DFT results

formula  space group  system  experiment  functional  remark  result
TaWAl10  P312  neutral Al vacancy (site 1 of 5), 36-atom cell  -  MS2  doubtful  density of states N(E) averaged over approximately E_F ± 0.4 eV 0.372 states/eV per atom
coesite (SiO2)  -  -  a = 7.143, c = 12.36 Å (coesite, 296 K, monoclinic setting with gamma = 120 deg, X-ray diffraction, on the paper's own axes)  PBE  -  cell parameter a 7.263 angstrom; lattice constant b 12.54 angstrom; length of lattice vector c 7.248 angstrom
BiSbSe3  -  2D form  -  HSE06@PBE  -  ionization energy 5.96 eV
PbTiO3  Amm2, orthorhombic  -  PbTiO3 (P4mm): volume = 12.63 Å³/atom (diffraction)  PBE  -  V/N 13.1 Å^3/atom
EuS  Fm-3m, cubic  (0 0 1) slab, 5.7 Å thick film  -  PBE  doubtful  density of states N(E) averaged over approximately E_F ± 0.2 eV 0.577 states/eV per atom; spin polarization near E_F 90.63 %
CoFe  -  (100)-oriented slab, approximately 8 Å thick, with Ru on the outermost Fe sites  -  LDA  doubtful  density of states N(E) averaged over approximately E_F ± 0.2 eV 1.300 states/eV per atom; spin polarization near E_F -37.10 %
YCd4SbSO3  P4mm  -  -  MACE-MPA-0 (machine-learned potential)  -  ω_max(Γ) of the simulation cell 498.8 cm^-1
Rb2TeBr5Cl  I4mm, tetragonal  -  -  MACE-MPA-0 (machine-learned potential)  -  ΔE_f -1.26 eV atom⁻¹
Na2TeO3  Pma2  (100) surface, 15.9 Å film  -  r2SCAN  -  surface energy 0.41 J/m^2
SnPbS2  P4/mmm  (110) surface, 11.8 Å film  -  PBEsol  -  mean nearest-neighbour distance 2.628 angstrom; geometric slab thickness excluding atomic radii 8.929 angstrom; min. internuclear distance 2.560 angstrom
3R-MoSSe  R3m, rhombohedral  2D form, 1 ML  -  HSEsol  doubtful  ionization energy 6.50 eV
GeSb2Te4  R-3m, rhombohedral  (10-11) slab, 3.7 Å thick film  -  PBEsol  -  surface energy 0.43 J/m^2